DFT results

| compound | symmetry | functional | volume [Å³ per atom] | observed |
|---|---|---|---|---|
| Cu2CdGeTe4 | Fmm2, no. 42 | PET-MAD-S 1.6+D3(BJ) (machine-learned potential) | 28 | - |
| Mg4AlSn | P4/mmm, no. 123 | PET-MAD-S 1.6 (machine-learned potential) | 25 | - |
| WRh2Al | P4/mmm, no. 123 | r²SCAN+D3(BJ)-ATM | 14 | - |
| BaCaZn | I4mm, no. 107 | PBEsol | 34 | - |
| PtSeO4 | Cmcm, no. 63 | SevenNet-0 (machine-learned potential) | 13 | - |
| VCr7Fe | Fmm2, no. 42 | MACE-MPA-0 (machine-learned potential) | 12 | - |
| Pb4CdS3Te2 | C2/m, no. 12 | PBEsol | 27 | - |
| Ti2Ga3 | P4/m, no. 83 | PET-MAD-S 1.6 (machine-learned potential) | 16 | volume = 15.84 Å³/atom (diffraction) |
| Y3RuNi2 | P4/mmm, no. 123 | MACE-MPA-0 (machine-learned potential) | 20 | - |
| Hf4Zr2CoBi2 | Amm2, no. 38 | PBEsol | 21 | - |
| chalcopyrite silver aluminum telluride | - | r²SCAN | 31 | volume = 29.31 Å³/atom (diffraction) |
| chalcopyrite ZnSiAs2 | I-42d | r²SCAN | 21 | - |
| AuGaS2 | Cc, no. 9 | HSE06 | 23 | - |
| Cu3Co2Pt4 | C2/m, no. 12 | EAM (force field) | 13 | - |
| L12 CrNi3 | - | PBEsol | 11 | - |
| ordered Zn0.75Hg0.25S0.75Te0.125Se0.125 | Imm2, no. 44 | PET-OMAD-S (machine-learned potential) | 22 | - |
| ordered RbBe4As2.5P0.5 | P2/m, no. 10 | PBEsol | 17 | - |
| MgBeSi2As3P | P1, no. 1 | HSE03 | 20 | - |
| Ca2Pt2SiGe5 | Amm2 | r²SCAN | 19 | - |
| Rb2PdBr3I | Amm2, no. 38 | PBEsol | 38 | - |
| ordered Mg0.5Zn0.25Cd0.25S0.75Se0.25 | P4/mmm, no. 123 | rMS-RPBEl | 19 | - |
| Al3Ga3NP3As2 | Pm, no. 6 | GFN1-xTB (tight binding) | 20 | - |
| Ca2Rh | I4/mcm, no. 140 | PBEsol | 25 | - |
| Ta2WB6 | R-3m | LDA | 9 | - |
| BaRhCu2 | R-3m, no. 166 | PET-OMAD-S (machine-learned potential) | 21 | - |
| BeMg2Te2Se | Cm, no. 8 | HSE06 | 27 | - |
| Ta8Pt | I4/mmm | r²SCAN | 18 | - |
| Mo4Rh8CoNi3 | Cm, no. 8 | PBEsol | 13 | - |
| InAl4N2P3 | R3m, no. 160 | HSE06 | 17 | - |
| SrCaMgPBi | Cmc21 | SevenNet-l3i5 (machine-learned potential) | 29 | - |
| ordered Sr1.5Ca0.5Cd2P3 | Cm, no. 8 | PET-OMAD-S (machine-learned potential) | 23 | - |
| InAl2Sb3 | Cc, no. 9 | r²SCAN+D3(BJ) | 31 | - |